Computed values

Measurements on unstrained Rb (bcc, Im-3m) find a resistivity of 12.5 μΩ cm (293 K). Rb [Im-3m] (-1.6% biaxial strain in the (001) plane) was studied in r2SCAN meta-GGA (remark: doubtful: the k-mesh, or the interpolation on it, may be too coarse), where its resistivity at 300 K equals 5.1 μΩ cm. half-Heusler MgNiSb was studied in LAK, where its density of states within about 0.2 eV of the Fermi level equals 0.481 states/eV per atom and its mean Fermi velocity equals 6.749 10⁵ m/s. Within PET-OMat-S+D3(BJ) (machine-learned potential), ScAlN2 [P3m1] is found to have a formation energy of -1.58 eV/atom. Within DFT (PBEsol), W₅Ti₃ [R32] is found to have a volume of 15.9 Å³/atom. Within SevenNet-l3i5 (machine-learned potential), Sr₂PdSe₃ [Immm] is found to have a lowest optical phonon at the zone centre (negative if imaginary) of -25.77 cm⁻¹. zinc-blende GeC [F-43m] was studied in PET-OMAD-S (machine-learned potential), where its bulk modulus equals 177 GPa. Experiment gives SrCl2 (C1 (fluorite or antifluorite type), Fm-3m) at ambient pressure a = 6.98 Å. Experiment gives SrCl2 (cubic, Fm-3m) at ambient pressure a density of 3.052 g/cm³ (298 K). cubic SrCl₂ (0.5 GPa) was studied in DFT (PBEsol), where its lattice constant a equals 6.885 Å, its density equals 3.226 g/cm³, its mean distance to the nearest neighbour equals 2.981 Å, its shortest distance from Sr to its first shell of neighbours equals 2.981 Å, its longest distance from Sr to its first shell of neighbours equals 2.981 Å and its change in volume equals -1.258 %. Experimentally, unstrained LiF (Fm-3m) has a band gap of 13.6 eV (direct, at zone centre). Within HSE06@PBE, rock-salt LiF (uniaxial strain ∥ [001]: +1%) is found to have a calculated band gap of 11.38 eV. Experiment gives unstrained AlSb (F-43m) a band gap of 1.62 eV (300 K). cubic AlSb (+3% strain along [110], no Poisson relaxation) was studied in DFT (PBE), where its calculated band gap equals 0.93 eV. Within DFT (PBEsol), cubic TaC (remark: without LO-TO splitting) is found to have a highest zone-center phonon of 566 cm-1. As measured, MgRh2O4 (Fd-3m) has a = 8.527 Å (spinel). spinel MgRh₂O₄ [Fd-3m] was studied in DFT (PBEsol), where its density equals 6.308 g/cm³, its mean distance to the nearest neighbour equals 2.016 Å, its lattice constant a equals 8.524 Å and its mean distance from the Rh site to its 6 nearest neighbours equals 2.043 Å. NaAlSi [P4/nmm] (-1% isotropic strain within the (001) plane) was studied in SevenNet-0 (machine-learned potential), where its energy relative to the unstrained cell equals 0.842 meV/atom and its mean in-plane stress, positive in tension equals -0.645 GPa. Experimentally, AlCu (C2/m) has a volume of 14.03 Å³/atom (diffraction). Within DFT (PBEsol), AlCu [P4/mmm] is found to have a volume of 13.0 Å³/atom. When BaCl2 (Fm-3m) is measured, the volume is 32.95 Å³/atom (diffraction). Within DFT (PBEsol), fluorite-type BaCl₂ is found to have a volume of 31.7 Å³/atom. Within DFT (PBEsol), PdAuSnSb [P3m1] is found to have a density of states within about 0.2 eV of the Fermi level of 0.388 states/eV per atom, a mean Fermi velocity of 8.746 10⁵ m/s, a shear modulus (Hill average) of 30.05 GPa, a Young's modulus (Hill average) of 82.37 GPa, an elastic constant C11 of 137.6 GPa and an elastic constant C12 of 96.33 GPa. As measured, Li2O (Fm-3m) has a volume of 8.23 Å³/atom (diffraction). Within rigid-ion Morse (force field), Li₂O [Fm-3m] is found to have a volume of 8.2 Å³/atom. VNbC [P3m1] was studied in DFT (PBEsol), where its density of states within about 0.2 eV of the Fermi level equals 0.593 states/eV per atom, its mean Fermi velocity equals 2.362 10⁵ m/s, its elastic constant C11 equals 428.6 GPa, its elastic constant C12 equals 145.6 GPa, its elastic constant C13 equals 124.7 GPa and its elastic constant C33 equals 420.2 GPa. Within SevenNet-l3i5 (machine-learned potential), VCr [Pm-3m] is found to have a volume of 12.4 Å³/atom. As measured, unstrained CaCO3 (R-3c) has a volume of 12.26 Å³/atom (diffraction). calcite CaCO₃ (-0.8% isotropic strain within the (0001) plane) was studied in DFT (PBEsol), where its volume equals 12.1 Å³/atom. NbP₂ [P6/mmm] was studied in r2SCAN+D3(BJ), where its density of states within about 0.2 eV of the Fermi level equals 0.639 states/eV per atom and its mean Fermi velocity equals 6.884 10⁵ m/s. In experiments on Pb (Fm-3m), the shear modulus is 5.4 GPa (polycrystal, rolled), the Young's modulus is 16 GPa, the C11 is 49.5 GPa (single crystal, 298 K, adiabatic), the C12 is 39 GPa (single crystal, 300 K) and the C44 is 14 GPa (single crystal, 298 K). Pb [Fm-3m] was studied in PET-OMAD-S (machine-learned potential), where its shear modulus (Hill average) equals 8.08 GPa, its Young's modulus (Hill average) equals 22.67 GPa, its elastic constant C11 equals 44.47 GPa, its elastic constant C12 equals 36.15 GPa, its elastic constant C44 equals 12.58 GPa and its highest zone-centre vibration of the computed cell equals 59.06 cm⁻¹. Measurements on unstrained MgSe (zincblende, F-43m) find a band gap of 4.0 eV. rock-salt MgSe (uniaxial strain ∥ [110]: +1.5%) was studied in RPBE+D3+SOC, where its calculated smallest direct gap equals 2.402 eV. Within DFT (PBE), AuZn₂ [Fm-3m] is found to have a density of states within about 0.2 eV of the Fermi level of 0.356 states/eV per atom and a mean Fermi velocity of 11.44 10⁵ m/s. w-BN [P63mc] (-3.6% biaxial strain in the (10-10) plane, other dimensions held) was studied in PET-OMat-S (machine-learned potential), where its energy relative to the unstrained cell equals 53.50 meV/atom and its mean in-plane stress, positive in tension equals -43.26 GPa.